r2SCAN run on In3S4 (I-43d, No. 220) finished: V/N = 22.3 A^3/atom; vs experimental value: In3S4 (Fd-3m): volume = 22.02 Å³/atom (diffraction)
r2SCANh run on LuSc3Se4 (Pm-3m, No. 221) finished: V/N = 20.8 A^3/atom
r2SCAN run on LaHfO2N oxynitride perovskite finished: V/N = 13.8 A^3/atom
r2SCAN run on Al2VO5 (C2/c, No. 15) finished: V/N = 9.2 A^3/atom
r2SCAN+U run on Na2NiSnO4 (P2/m, No. 10) finished: V/N = 11.2 A^3/atom
r2SCAN run on Lu3Sc2Al3O12 (Ia-3d) finished: V/N = 11.4 A^3/atom
r2SCAN run on Na4Tl4Al6Si6O24BrF (P2) finished: V/N = 16.0 A^3/atom
r2SCAN+rVV10 run on GaTe (I4/mcm) finished: V/N = 27.7 A^3/atom; vs experimental value: GaTe (C2/m): volume = 29.94 Å³/atom (diffraction)
r2SCAN run on CoNiSi4 (I41/amd) finished: V/N = 12.6 A^3/atom
r2SCAN run on rutile NbO2 (P4_2/mnm, No. 136) finished: V/N = 11.8 A^3/atom; vs experimental value: NbO2 (I41/a): volume = 11.72 Å³/atom (diffraction)
r2SCAN run on A15 Nb3Ga (Pm-3n, No. 223) finished: V/N = 17.2 A^3/atom; vs experimental value: volume = 17.21 Å³/atom (diffraction)
r2SCAN+rVV10 run on PbSn2GeTe4 (Cm, No. 8) finished: V/N = 31.4 A^3/atom
r2SCAN run on Li2Cu5S5 (P6_3/mmc, No. 194) finished: V/N = 15.9 A^3/atom
r2SCAN+D4 run on W2MoB3 (Cmcm, No. 63) finished: V/N = 10.2 A^3/atom
r2SCAN run on KY2CuO4 (P-3m1) finished: V/N = 15.7 A^3/atom
r2SCAN run on TaCo4Ga3 (I4/mmm, No. 139) finished: V/N = 12.3 A^3/atom
r2SCAN run on CaDyTiNbO4N2 (Pc, No. 7) finished: V/N = 11.9 A^3/atom
r2SCAN+rVV10 run on ordered Cd0.5Zn0.5I2 (I4_1cd, No. 110) finished: V/N = 38.6 A^3/atom
r2SCAN run on Cs5KTi2O7 (P21) finished: V/N = 23.3 A^3/atom
r2SCAN run on NaAlI4 (Pnna, No. 52) finished: V/N = 42.9 A^3/atom; vs experimental value: NaAlI4 (Pnma): volume = 41.29 Å³/atom (diffraction)
r2SCAN run on Heusler ScNi2Sn (Fm-3m) finished: V/N = 15.0 A^3/atom; vs experimental value: volume = 15.10 Å³/atom (diffraction)
r2SCAN+rVV10 run on RbBaP (P-42_1m, No. 113) finished: V/N = 41.0 A^3/atom
r2SCAN+rVV10 run on AgHg2AlTe4 (I-42m, No. 121) finished: V/N = 32.4 A^3/atom
r2SCAN run on LiNi2Si (Fm-3m, No. 225) finished: V/N = 10.3 A^3/atom
r2SCAN run on CoRhP (F-43m, No. 216) finished: V/N = 12.6 A^3/atom
HSE06 run on ZnSnO2 (Pbca, No. 61) finished: V/N = 16.6 A^3/atom
rev-vdW-DF2 run on Sn(NH3)BrCl (P1) finished: V/N = 18.1 A^3/atom
PBE0 run on LuCdF5 (C2/c) finished: V/N = 16.9 A^3/atom
HSE06 run on AlSi7C7N (R3m, No. 160) finished: V/N = 10.3 A^3/atom
r2SCAN run on CuMgVO4(OH) (P2_12_12_1, No. 19) finished: V/N = 10.4 A^3/atom
r2SCAN+rVV10 run on ZnBeTe2 (P-4m2, No. 115) finished: V/N = 25.2 A^3/atom
r2SCAN run on Zn3InGe4O12 (R3, No. 146) finished: V/N = 10.6 A^3/atom